crystal & symmetry & case & functional & remark & result & experiment \\
\hline
Mg3Sb2 & P-3m1 & - & DFT (PBEsol) & - & bulk elastic modulus 45 GPa & bulk modulus 38 GPa (trigonal CaAl2Si2-type, 300 K, equation of state fit to powder XRD) \\
hexagonal NbN & P6_3mc, No. 186 & - & PET-MAD-S 1.6 (machine-learned potential) & - & atomic volume 13.1 Å³/atom & NbN (Fm-3m): volume 10.47 Å³/atom (diffraction) \\
cubic LiRuIn2 & Fm-3m, No. 225 & +1.5% (110) biaxial strain & DFT (PBE) & - & calculated bandgap energy 0.00 eV & - \\
orthorhombic Al4PAs2Sb & Pmm2, No. 25 & uniaxial [100] strain of +0.8% & GFN1-xTB (tight binding) & - & energy difference ΔE with respect to the unstrained lattice 0.355 meV per atom; axial stress under uniaxial loading (tensile positive) 0.631 GPa & - \\
orthorhombic In3GaPAs3 & Pmm2, No. 25 & - & r2SCAN meta-GGA & without LO-TO splitting & maximum zone-center phonon frequency (no LO-TO splitting) 321 cm⁻¹ & - \\
rhombohedral Mn2ZrTiO6 & R3, No. 146 & -1.5% (0001) biaxial strain & DFT-LDA & - & maximum atom-resolved spin moment 4.154 Bohr magnetons; energy difference ΔE with respect to the unstrained lattice 5.378 meV per atom; mean in-plane stress σ∥ (positive = tensile) -5.107 GPa & - \\
monoclinic Ga2Al2SiO8 & Cm, No. 8 & - & DFT (PBEsol) & - & calculated bandgap energy 3.36 eV & - \\
GdGa2AlO6 & R3 & -1.5% uniaxial strain along [0001] & DFT (PBEsol) & - & maximum atom-resolved spin moment 6.780 Bohr magnetons; energy difference ΔE with respect to the unstrained lattice 1.778 meV per atom; axial stress under uniaxial loading (tensile positive) -3.354 GPa & - \\
orthorhombic Pb7C & Amm2, No. 38 & - & r2SCAN meta-GGA & doubtful: the result may have an error that comes from the set-up or the analysis & average first-shell bond length around the Pb site 3.042 Å & - \\
La2Ag3Pd3Al4 & Amm2 & - & MACE-MPA-0 (machine-learned potential) & - & Voigt–Reuss–Hill shear modulus 39.25 GPa; Young's modulus E in the Hill approximation 101.9 GPa; isotropic Poisson ratio (VRH) 0.298; polycrystalline longitudinal sound velocity 4.342 km s⁻¹; polycrystalline transverse sound velocity 2.329 km s⁻¹; θD from elastic constants 286.8 K & - \\
rhombohedral Li2Sb2O3Te3 & R3, No. 146 & - & DFT (PBEsol) & - & mass density 5.549 g/cm³; avg. NN distance rNN 2.348 Å; lattice parameter a 5.620 Å; lattice parameter c 22.59 Å; average distance from the Sb site to its 3 nearest neighbors 2.117 Å & - \\
monoclinic Y2ScInN4 & P2/m, No. 10 & - & PET-MAD-S 1.6 (machine-learned potential) & - & formation energy from the elements -1.53 eV/atom & - \\
delafossite AgInO2 & - & - & MACE-MPA-0 (machine-learned potential) & - & C44 16.68 GPa; isotropic Poisson ratio (VRH) 0.348 & - \\
SnSi3O8 & Cmmm & - & DFT (PBE) & - & atomic volume 9.1 Å³/atom & - \\
monoclinic Mg2ZnO3 & C2/m, No. 12 & -3% (001) biaxial strain & DFT (PBEsol) & - & lowest optical phonon frequency at Γ (imaginary shown as negative) 148.4 cm⁻¹; ⟨ε∞⟩ 3.716; zero-frequency electronic refractive index (directional average) 1.928 & - \\
tetragonal CaCdMo2O8 & I-4, No. 82 & +1% (100) biaxial strain & DFT (PBEsol) & - & lattice parameter c 11.29 Å; mass density 5.194 g/cm³; avg. NN distance rNN 1.879 Å; shortest bond length from Cd to its first coordination sphere 2.404 Å; longest Cd–X distance (X = first-shell neighbor) 2.430 Å; εzz (z normal to the (100) plane) -0.949 % & - \\
In3GaTe4 & - & sheet, biaxially strained in plane by -1.5% & PET-OMAD-S+D3(BJ) (machine-learned potential) & - & energy difference ΔE with respect to the unstrained lattice 3.225 meV per atom; average in-plane stress (tensile positive) -0.940 N/m & - \\
Y2Ga5N7 & R-3m & - & DFT-LDA & - & formation energy from the elements -0.76 eV/atom & - \\
hexagonal Li6ZnS4 & P6_3mc, No. 186 & - & PET-OMAD-S (machine-learned potential) & - & formation energy from the elements -1.22 eV/atom & - \\
hexagonal CdZnS2 & P6_3mc, No. 186 & - & DFT (PBEsol) & - & lattice parameter a 3.938 Å; lattice parameter c 13.06 Å; mass density 4.580 g/cm³; avg. NN distance rNN 2.373 Å; shortest bond length from S to its first coordination sphere 2.314 Å; longest S–X distance (X = first-shell neighbor) 2.512 Å & - \\
monoclinic Ga3AlP4 & Cm, No. 8 & - & DFT-LDA & - & average distance from the P site to its 4 nearest neighbors 2.342 Å & - \\
tetragonal W2MoV3Si3 & I4mm, No. 107 & - & PET-MAD-S 1.6 (machine-learned potential) & - & C44 83.66 GPa; isotropic Poisson ratio (VRH) 0.285; polycrystalline longitudinal sound velocity 5.975 km s⁻¹; polycrystalline transverse sound velocity 3.276 km s⁻¹; θD from elastic constants 452.6 K & - \\
trigonal CaCdZnO3 & P3m1, No. 156 & -3% (0001) biaxial strain & DFT (PBEsol) & - & lattice parameter a 3.407 Å; lattice parameter c 17.40 Å; mass density 5.046 g/cm³; avg. NN distance rNN 2.065 Å; shortest bond length from Ca to its first coordination sphere 2.144 Å; longest Ca–X distance (X = first-shell neighbor) 2.245 Å & - \\
CuSe & Cmcm & +0.75% uniaxial strain along [001] & r2SCAN meta-GGA & - & calculated bandgap energy 0.00 eV & - \\
B2 CsBr & - & pressure: 3 GPa & SCAN & - & electron effective mass 0.49 m0 & - \\
W2Mo5 & C2/m & -1% uniaxial strain along [001] & DFT-LDA & - & density of states within about 0.2 eV of the Fermi energy 0.572 states/eV per atom & - \\
GaAlAsSb & R3m & +6.75% shear strain between [0001] and [1-100] & PET-OMat-S+D3(BJ) (machine-learned potential) & - & energy difference ΔE with respect to the unstrained lattice 9.799 meV per atom; shear stress τ 1.768 GPa & - \\
HfSnO4 & Cmmm & -0.8% biaxial strain in the (010) plane & DFT (PBEsol) & - & lattice parameter a 6.720 Å; b lattice parameter 6.842 Å; lattice parameter c 3.169 Å; mass density 8.233 g/cm³; avg. NN distance rNN 2.060 Å; shortest bond length from Sn to its first coordination sphere 2.052 Å & - \\
Ga2AlAs3 & Imm2 & +1% biaxial strain in the (001) plane & DFT-LDA & - & atomic volume 22.5 Å³/atom & - \\
monoclinic LiBiBr4 & C2/m, No. 12 & - & DFT (PBE) & - & electron effective mass 0.56 m0 & - \\
HfNbN2 & Pmmn & - & PBE+rVV10L & - & density of states within about 0.2 eV of the Fermi energy 0.299 states/eV per atom & - \\
tetragonal Cd5S2Se2Te & I-4m2, No. 119 & - & DFT (PBE) & - & electron effective mass 0.06 m0 & - \\